{"compound": "LiAgP2Te6", "space_group": "C2, monoclinic", "method": "PBE", "remark": "doubtful: it includes the strain energy of another functional's geometry", "E_form [eV per atom]": -0.04}
{"compound": "Pt3Pd2Ni3Si4", "space_group": "Pm, monoclinic", "method": "PBEsol", "remark": "doubtful: it includes the strain energy of another functional's geometry", "E_form [eV per atom]": -0.65}
{"compound": "BaBSiH", "space_group": "P3m1, trigonal", "method": "PET-OMat-S (machine-learned potential)", "E_form [eV per atom]": -0.11}
{"compound": "Ta2V3Si", "space_group": "P63/mmc", "method": "PET-OMat-S (machine-learned potential)", "E_form [eV per atom]": -0.34}
{"compound": "Eu3Ni7B2", "space_group": "P-6m2, hexagonal", "method": "PBE+U", "E_form [eV per atom]": -0.17}
{"compound": "In3O4", "space_group": "Fd-3m", "method": "PBE", "E_form [eV per atom]": -1.41}
{"compound": "InS", "space_group": "Pm-3m, cubic", "method": "PBE", "E_form [eV per atom]": -0.18, "experiment": "InS (Pnnm): formation enthalpy -140 kJ/mol, or -0.7 eV/atom (298 K, thermochemical tables)"}
{"compound": "EuY2Ni", "space_group": "Pnma, orthorhombic", "method": "PBE+U", "E_form [eV per atom]": -0.12}
{"compound": "HgZnTe2", "space_group": "C2/m, monoclinic", "method": "PET-OMAD-S+D3(BJ) (machine-learned potential)", "E_form [eV per atom]": -0.08}
{"compound": "Mg2TiGeO6", "space_group": "R3, rhombohedral", "method": "PBE", "remark": "doubtful: it includes the strain energy of another functional's geometry", "E_form [eV per atom]": -2.49}
{"compound": "RhCu2Al", "space_group": "P4/mmm", "method": "PBE", "E_form [eV per atom]": -0.43}
{"compound": "D022 TiAl3", "space_group": "I4/mmm, tetragonal", "method": "PBEsol", "E_form [eV per atom]": -0.41, "experiment": "formation enthalpy -147.7 kJ/mol, or -0.3827 eV/atom (298 K, direct reaction calorimetry)"}
{"compound": "ZnSnN2", "space_group": "P-6m2", "method": "r2SCAN+rVV10", "E_form [eV per atom]": 0.68}
{"compound": "Y2In3AlN6", "space_group": "Cm, monoclinic", "method": "PBEsol", "E_form [eV per atom]": -0.69}
{"compound": "Ge2MnSe4", "system": "isolated sheet", "method": "rev-vdW-DF2", "E_form [eV per atom]": -0.28}
{"compound": "LaCuO3", "space_group": "R-3c", "method": "LDA", "E_form [eV per atom]": -2.30}
{"compound": "Hf3SnO8", "space_group": "Cmmm, orthorhombic", "method": "SCAN", "remark": "doubtful: it includes the strain energy of another functional's geometry", "E_form [eV per atom]": -3.27}
{"compound": "Nb2CN", "space_group": "P4/mmm, tetragonal", "method": "LDA", "E_form [eV per atom]": -1.03}
{"compound": "SiSn", "space_group": "Pm-3m", "method": "r2SCAN+rVV10", "E_form [eV per atom]": 0.62}
{"compound": "Al2PAs", "space_group": "R3m, rhombohedral", "method": "PBEsol", "E_form [eV per atom]": -0.49}
{"compound": "GaAlSe3", "space_group": "Cm, monoclinic", "method": "WC", "remark": "doubtful: it includes the strain energy of another functional's geometry", "E_form [eV per atom]": -0.63}
{"compound": "Na2TaNbO6", "space_group": "P4/mmm, tetragonal", "method": "PBEsol", "E_form [eV per atom]": -2.65}
{"compound": "beta-CaGe2", "method": "revTPSS", "E_form [eV per atom]": -0.56}
{"compound": "SnGeSb2Se5", "space_group": "R3m", "method": "rev-vdW-DF2", "E_form [eV per atom]": -0.29}